Simulation summary

Task: estimate the r²SCAN+rVV10 result for anti-K2NiF4-type Ca4Sb2O (remark: without LO-TO splitting).
Answer: highest-frequency Γ mode without LO–TO splitting 353 cm⁻¹

Q: What does optB88-vdW give for HfSn3S7Se (No. 6) (+2% axial strain along [100] at fixed cross-section)?
A: The strain energy per atom is 2.841 meV atom⁻¹ and the uniaxial stress (tension positive) is 1.872 GPa.

Q: What does DFT-PBEsol give for Sn3S2Se (No. 164)?
A: The ΔEf is -0.45 eV atom⁻¹.

Q: What does PET-MAD-S 1.6 (machine-learned potential) give for Y3TaO7 (No. 20)?
A: The volume is 13.3 Å³ per atom.
Measurements on it find a volume of 13.17 Å³/atom (diffraction).

Task: estimate the DFT-PBE result for InBSb2 (No. 160).
Answer: volume 27.0 Å³ per atom

Q: What does MS2 give for Mg3CdZn2S6 (No. 156) (remark: doubtful: it includes the strain energy of another functional's geometry)?
A: The ΔEf is -1.15 eV atom⁻¹.

Task: estimate the PBE+D2 result for CsCl-type ScAg.
Answer: single-crystal elastic constant C44 36.34 GPa, Voigt-Reuss-Hill Poisson ratio ν_VRH 0.323, polycrystalline P-wave velocity 4.499 km s⁻¹, polycrystalline transverse sound velocity 2.302 km s⁻¹ and θD from the mean sound velocity 281.4 K

Q: What does PET-MAD-S 1.6 (machine-learned potential) give for Cd4Se3Te (Pmm2) (on the lattice of Hg4Se3Te)?
A: The bulk modulus B0 is 39 GPa.

Q: What does optB88-vdW give for Al2Ge2O5 (No. 164) (remark: doubtful: the gap is so narrow that the bands may be crossed or inverted)?
A: The calculated direct band gap is 0.726 eV.

Q: What does r²SCAN+D3(BJ) give for SnMgO2 (No. 99)?
A: The crystal density is 4.216 g/cm3, the average nearest-neighbor distance is 2.035 Å, the a is 3.815 Å, the length of lattice vector c is 4.736 Å and the mean distance d_avg of the 4 nearest atoms from the Mg site is 1.984 Å.

Task: estimate the GW (G₀W₀@PBE) result for CdSnF6 (No. 148).
Answer: calculated bandgap energy 7.13 eV

Q: What does HSEsol give for Cs4HFBr2 (No. 65) (-3.6% isotropic strain within the (010) plane)?
A: The calculated bandgap energy is 4.22 eV.

Task: estimate the HSE06@PBE result for InGaAlN3 (No. 156) (+1.2% [11-20] uniaxial strain).
Answer: calculated direct band gap 1.842 eV

Task: estimate the DFT-r2SCAN result for ZrTi3O8 (Immm).
Answer: volume 11.0 Å³ per atom

Task: estimate the DFT-r2SCAN result for Mg2Zn2SeTe3 (No. 42) (-0.5% [100] uniaxial strain).
Answer: strain energy per atom 0.132 meV atom⁻¹ and uniaxial stress (tension positive) -0.271 GPa

Task: estimate the SevenNet-l3i5 (machine-learned potential) result for TaNb2WRu2 (No. 99) (remark: without LO-TO splitting).
Answer: highest-frequency Γ mode without LO–TO splitting 168 cm⁻¹